With HSE06@PBE, we obtain for ordered MoS1.25Se0.75 in Cm, #8 (-3.6% biaxial strain in the (100) plane) a calculated E_gap of 1.28 eV.

Calculations on BaGa2H2 in P-3m1, #164 with DFT (PBEsol) yield a ΔH_f of -0.51 eV/atom.

Calculations on B2 NiMn in Pm-3m with DFT-LDA yield a volume per atom of 11.3 A^3/atom. Experiment gives it a volume of 13.23 Å³/atom (diffraction).

With DFT (PBE), we obtain for KScSn2O6 in P4/mmm, #123 an electron band mass of 0.21 m_e.

With DFT (PBEsol), we obtain for AlGaSb2 in P-4m2 a ΔH_f of -0.12 eV/atom.

Calculations on HfWN2 in P-6m2, #187 with SevenNet-0 (machine-learned potential) yield a volume per atom of 10.3 A^3/atom.

With DFT (PBE), we obtain for LiPSe2 in Cc, #9 (+2.4% biaxial strain in the (100) plane) a volume per atom of 22.9 A^3/atom.

With DFT (PBE), we obtain for Ti3Co3Si2Ge in P-6, #174 (-1% biaxial strain in the (0001) plane) a lattice strain perpendicular to the (0001) planes of 0.966 %.

Calculations on TiWMoC2 in R3m with DFT (r2SCAN) yield a DOS within ~0.2 eV of E_F of 0.662 states/eV per atom.

With HSEsol, we obtain for an ultrathin sheet of ordered VS1.5Se0.5 (on the lattice of Mo2S3Se) a maximum site-projected spin moment of 1.157 Bohr magnetons.

Calculations on GaAlNAs in P3m1, #156 with DFT (PBEsol) yield an a of 3.520 Å, a unit cell dimension c of 5.985 Å, a theoretical density of 4.799 g/cm^3, an average nearest-neighbor distance ⟨d_NN⟩ of 2.084 Å, a minimum distance from As to its nearest neighbors of 2.323 Å and a longest As–neighbour distance in the first coordination sphere of 2.482 Å.

Calculations on Ti4CoIr3Sb4 in P-43m, #215 with MACE-MPA-0 (machine-learned potential) yield a ΔH_f of -0.70 eV/atom.